Computed values

- hexagonal Sc6PtSe2 [P-62m, hexagonal], fixed Sc6PtTe2 cell: r2SCAN mean nearest-neighbour distance 2.889 Å, average distance from the Se site to its 9 nearest neighbors 3.027 Å
- tetragonal Cu8Sn [I4/mmm, tetragonal]: PET-OMat-S (machine-learned potential) modulus of rigidity (Hill average) 38.96 GPa, VRH Young's modulus 105.9 GPa, elastic modulus C11 189.5 GPa, elastic modulus C12 75.32 GPa, elastic modulus C13 112.0 GPa, elastic modulus C33 153.2 GPa
- triclinic Ba3PbW2O6F8 [P1, triclinic], fixed Ba3CaW2O6F8 cell: mBJ (remark: doubtful) conduction-band effective mass 2.38 mₑ
- orthorhombic In2GaBP4 [Pmm2, orthorhombic]: HSE06 computed E_g 1.2 eV
- V3Cr3Ge2 [Pmm2]: PBEsol N(E) within ~0.2 eV of E_F 0.474 states/eV per atom
- NiAgSn2 [P21/m], -3% uniaxial strain along [010]: PBEsol first-shell Sn bond distance (max.) 3.424 Å, mean lateral strain ε_lat 1.629 %
- triclinic C10H5ClO3 [P-1, triclinic], under 4 GPa pressure: rVV10 average volume per atom 9 Å³/atom [measured: C10H5ClO3 (P-1) at ambient pressure: volume = 10.99 Å³/atom (100 K, diffraction)]
- tetragonal Rh3IrAl4 [P4/mmm, tetragonal]: LAK N(E) within ~0.2 eV of E_F 0.255 states/eV per atom
- tetragonal SrMnAs [P4/nmm, tetragonal], under 4.5 GPa pressure: PBEsol average volume per atom 20 Å³/atom
- C18H10S4 [P-1]: rVV10 (remark: doubtful: the cell isn't fully relaxed) average volume per atom 12 Å³/atom
- rhombohedral HgZnSSe [R3m, rhombohedral]: vdW-DF2 (remark: doubtful: it includes the strain energy of another functional's geometry) heat of formation -0.3 eV atom⁻¹
- RhCu11 [C2/m]: PET-OMat-S (machine-learned potential) (remark: without LO-TO splitting) highest phonon wavenumber at q = 0 (without LO–TO splitting) 253 cm⁻¹
- Ga7P4Sb3 [R3m], -1.5% biaxial strain in the (11-20) plane: r2SCAN (11-20) out-of-plane strain 0.907 %
- monoclinic Sn2Ge2SeTe3 [Pm, monoclinic]: r2SCAN+rVV10 conduction-band effective mass 0.20 mₑ
- trigonal VInSbF6 [P3, trigonal], 120-degree spiral spin configuration: LDA (remark: doubtful: it relaxed to a cell whose proportions differ from the given one's by over 8%) net magnetization 0.0 μ_B/atom
- TaNb5N6 [Amm2]: BLYP (remark: doubtful: it includes the strain energy of another functional's geometry) heat of formation -1.1 eV atom⁻¹